Relaxed structures from a DFT study of Na on Be's site in BeO (P63mc)

They can include metastable forms and reference structures, such as a clean host or a free molecule. Learned potentials proposed many of the starting structures, and made any amorphous part.

A periodic cell (Be51NaO52, charge +2, atomic moments summing to 0.8 μB), relaxed in DD-RSH-CAM:
104
Lattice="6.7271 6.991 0 -2.6908 9.3213 0 4.0363 2.3303 8.741" pbc="T T T"
Be 5.329 6.056 0.037
Be 2.675 6.218 0.005
Be -1.311 8.381 0.037
Be 1.339 8.544 0
Be 3.887 8.618 0.032
Be 0.158 10.928 0.029
Be 4.026 13.199 0.002
O 4.029 3.884 1.649
O 0.001 6.224 1.641
O 5.374 6.227 1.643
O -1.347 8.557 1.639
O 1.346 8.551 1.641
O 4.043 8.552 1.642
O 0 10.874 1.644
O 2.701 10.885 1.646
O 1.343 3.896 1.658
O 2.696 6.226 1.651
O 5.389 10.893 1.651
O 4.026 13.227 1.65
O 6.729 8.553 2.008
Be 2.686 3.126 2.195
Be 4.008 5.422 2.201
Be 1.35 5.46 2.185
Be 0.023 7.752 2.195
Be 2.67 7.767 2.197
Be 1.378 10.095 2.187
Be 4.048 10.123 2.192
Be 2.688 12.436 2.187
Be 5.377 12.454 2.182
Be 4.031 14.758 2.205
Be 5.252 7.706 2.279
Be -1.218 10.032 2.273
Be 6.725 10.254 2.256
O 2.692 3.113 3.848
O 1.346 5.449 3.824
O 4.037 5.434 3.843
O 0 7.771 3.829
O 2.69 7.777 3.83
O 1.349 10.096 3.818
O 4.041 10.1 3.827
O 2.688 12.435 3.843
O 5.386 12.436 3.824
O 4.04 14.768 3.827
O 5.365 7.763 3.859
O 8.082 7.762 3.854
O 6.723 10.117 3.855
Be 2.694 10.862 4.335
Be 4.054 13.215 4.339
Be 1.341 3.914 4.356
Be 4.039 3.893 4.353
Be 2.685 6.226 4.37
Be 5.385 6.201 4.389
Be 1.343 8.544 4.368
Be 4.017 8.556 4.388
Be 6.722 8.553 4.401
Be 0.017 10.868 4.355
Be 5.365 10.894 4.375
Be 6.732 13.211 4.365
Be 5.385 15.516 4.386
O 2.682 6.23 6.001
O 5.396 6.221 6.008
O 4.037 8.543 6.021
O 9.412 8.527 5.984
O 1.339 8.555 6.015
O 6.73 8.554 6.018
O 2.693 10.853 5.978
O 5.375 10.883 6.016
O 8.056 10.891 5.986
O 4.058 13.211 5.978
O 6.735 13.214 6.013
O 5.379 15.528 6.019
O 4.037 3.864 6.106
Be 2.64 3.084 6.374
Be 2.744 12.399 6.364
Be 8.059 7.747 6.531
Be 1.343 10.093 6.519
Be 4.045 10.081 6.525
Be 6.709 10.107 6.53
Be 5.408 12.437 6.526
Be 8.079 12.448 6.535
Be 4.034 14.759 6.54
Be 6.729 14.762 6.546
Be 4.035 5.516 6.575
Be 2.682 7.78 6.551
Be 5.384 7.772 6.556
O 4.039 5.673 8.149
O 9.06 9.905 8.077
O 3.048 12.227 8.073
O 6.719 5.419 8.207
O 8.048 7.738 8.2
O 2.665 7.822 8.207
O 5.406 7.804 8.205
O 4.051 10.082 8.194
O 6.702 10.104 8.197
O 5.432 12.431 8.201
O 8.089 12.432 8.206
O 6.726 14.769 8.208
O 8.062 17.128 8.207
Na 4.04 3.75 8.715
Be 5.37 6.265 8.725
Be 4.048 8.522 8.734
Be 6.765 13.23 8.739
Be 9.437 13.266 8.721
Be 5.368 15.515 8.74

A periodic cell (Be51NaO52, charge +1, atomic moments summing to 1.7 μB), relaxed in HSE06:
104
Lattice="6.7271 6.991 0 -2.6908 9.3213 0 4.0363 2.3303 8.741" pbc="T T T"
Na 0.002 1.657 0.016
Be 1.462 3.951 0.027
Be 5.292 10.981 0.013
O 1.343 3.864 1.646
O -0.002 6.202 1.641
O 2.691 6.205 1.642
O -1.344 8.544 1.644
O 1.339 8.542 1.641
O 4.037 8.537 1.645
O 0.002 10.862 1.65
O 2.705 10.872 1.647
O 5.396 10.863 1.636
O 4.032 13.206 1.645
O 4.031 3.865 1.65
O 5.372 6.21 1.651
O 6.727 8.533 2.038
Be 2.708 3.087 2.2
Be 4.03 5.412 2.183
Be 1.347 5.45 2.184
Be 5.278 7.702 2.246
Be 0.004 7.756 2.178
Be 2.673 7.767 2.174
Be 1.364 10.09 2.18
Be 4.03 10.089 2.187
Be 2.691 12.423 2.19
Be 5.374 12.445 2.187
Be 4.037 14.757 2.176
Be -1.241 10.028 2.251
Be 6.728 10.204 2.277
O 2.693 3.107 3.847
O 1.344 5.434 3.817
O 4.035 5.43 3.84
O -0.002 7.761 3.825
O 2.688 7.772 3.818
O 1.347 10.095 3.822
O 4.042 10.095 3.826
O 2.686 12.429 3.841
O 5.383 12.422 3.822
O 4.041 14.756 3.82
O 5.37 7.763 3.863
O 8.083 7.757 3.868
O 6.727 10.113 3.874
Be 2.679 6.225 4.339
Be 1.361 3.899 4.387
Be 4.039 3.878 4.389
Be 5.396 6.195 4.353
Be 1.338 8.546 4.359
Be 6.731 8.544 4.406
Be 4.014 8.556 4.375
Be 0.022 10.876 4.381
Be 2.688 10.87 4.362
Be 5.358 10.887 4.39
Be 4.041 13.202 4.359
Be 6.727 13.203 4.365
Be 5.384 15.507 4.381
O 2.675 6.237 5.979
O 5.406 6.226 5.983
O 4.034 8.542 6.011
O 6.73 8.548 6.026
O 9.414 8.53 6.002
O 1.337 8.551 6.007
O 2.687 10.857 5.992
O 5.371 10.877 6.02
O 8.056 10.89 6.006
O 4.058 13.212 5.99
O 6.734 13.206 6.01
O 5.382 15.526 6.018
O 4.036 3.904 6.09
Be 4.036 5.499 6.409
Be 2.674 7.792 6.523
Be 5.386 7.779 6.523
Be 1.342 10.104 6.545
Be 5.394 12.43 6.55
Be 8.073 12.433 6.534
Be 4.045 14.744 6.538
Be 6.73 14.756 6.545
Be 8.074 7.753 6.555
Be 4.03 10.096 6.552
Be 6.716 10.105 6.553
Be 9.367 10.07 6.562
Be 2.747 12.397 6.554
O 4.051 5.864 8.077
O 9.173 9.959 8.129
O 2.936 12.291 8.122
O 6.718 5.411 8.202
O 8.037 7.707 8.204
O 2.665 7.817 8.188
O 5.377 7.776 8.188
O 4.051 10.053 8.199
O 6.674 10.086 8.2
O 5.453 12.422 8.2
O 8.109 12.426 8.198
O 6.732 14.752 8.2
O 8.061 17.102 8.199
Be 9.369 8.517 8.716
Be 4.03 8.555 8.737
Be 6.748 8.554 8.735
Be 8.021 10.839 8.716
Be 2.725 10.852 8.71
Be 5.367 10.868 8.728
Be 4.098 13.153 8.714
Be 6.748 13.203 8.736
Be 5.385 15.503 8.737
Be 8.04 15.571 8.736

A periodic cell (Be51NaO52, charge +1, atomic moments summing to 1.7 μB), relaxed in DD-RSH-CAM:
104
Lattice="6.7271 6.991 0 -2.6908 9.3213 0 4.0363 2.3303 8.741" pbc="T T T"
Be 0.01 6.222 0.012
Be 2.696 6.219 0.012
Be 1.324 8.546 -0.001
Be 2.695 10.889 0.012
Be 1.346 13.165 0.007
Be 4.029 13.228 0.007
Be 1.475 3.966 0.054
Be 5.356 6.061 0.051
Be 3.89 8.599 0.057
Be 5.276 10.991 0.058
O -1.34 8.543 1.649
O 1.347 8.541 1.644
O 4.031 8.55 1.65
O 1.355 3.882 1.654
O 4.039 3.877 1.656
O 0.005 6.209 1.651
O 2.696 6.215 1.653
O 5.378 6.209 1.653
O 0.007 10.869 1.656
O 2.701 10.88 1.654
O 5.381 10.882 1.652
O 4.037 13.21 1.65
O 6.717 8.548 1.887
Be 2.697 3.088 2.191
Be 1.343 5.444 2.191
Be 4.033 5.429 2.196
Be -0.001 7.771 2.187
Be 2.681 7.77 2.196
Be 5.392 7.777 2.247
Be -1.356 10.099 2.219
Be 1.346 10.093 2.183
Be 4.037 10.103 2.207
Be 6.726 10.083 2.246
Be 2.698 12.429 2.192
Be 5.388 12.441 2.201
Be 4.054 14.765 2.188
O 1.346 5.444 3.825
O 4.035 5.426 3.849
O 0.004 7.764 3.837
O 2.687 7.77 3.831
O 1.352 10.091 3.825
O 4.04 10.097 3.838
O 2.688 12.429 3.844
O 5.383 12.434 3.835
O 4.041 14.761 3.828
O 2.695 3.106 3.851
O 5.356 7.755 3.873
O 8.091 7.751 3.869
O 6.725 10.128 3.873
Be 2.677 6.227 4.339
Be 6.73 8.545 4.349
Be 0.006 10.848 4.349
Be 1.333 3.901 4.352
Be 4.044 3.874 4.352
Be 5.399 6.216 4.352
Be 1.342 8.546 4.362
Be 4.029 8.544 4.38
Be 2.692 10.864 4.364
Be 5.375 10.886 4.383
Be 4.045 13.21 4.363
Be 6.727 13.21 4.365
Be 5.388 15.528 4.372
O 2.679 6.231 5.983
O 5.399 6.219 5.991
O 1.34 8.549 6.016
O 4.036 8.536 6.027
O 6.732 8.548 6.021
O 9.417 8.526 5.992
O 2.692 10.85 5.996
O 5.375 10.879 6.029
O 8.057 10.888 5.994
O 4.062 13.212 5.995
O 6.739 13.209 6.019
O 5.384 15.524 6.027
O 4.021 3.892 6.11
Be 2.642 3.076 6.378
Be 4.038 5.495 6.376
Be 8.064 7.745 6.532
Be 2.679 7.79 6.533
Be 5.394 7.779 6.531
Be 1.351 10.097 6.54
Be 6.706 10.099 6.529
Be 8.072 12.438 6.528
Be 4.046 14.744 6.542
Be 4.038 10.088 6.555
Be 2.781 12.376 6.558
Be 5.399 12.432 6.555
Be 6.731 14.758 6.552
O 4.046 5.852 8.088
O 9.063 9.891 8.091
O 2.948 12.279 8.112
O 6.722 5.42 8.209
O 8.054 7.727 8.209
O 2.673 7.802 8.203
O 5.403 7.781 8.204
O 4.066 10.047 8.205
O 6.709 10.092 8.201
O 5.456 12.426 8.209
O 8.11 12.423 8.208
O 6.737 14.759 8.214
O 8.064 17.103 8.205
Na 3.97 3.926 8.616
Be 2.75 10.859 8.735
Be 4.083 13.153 8.737
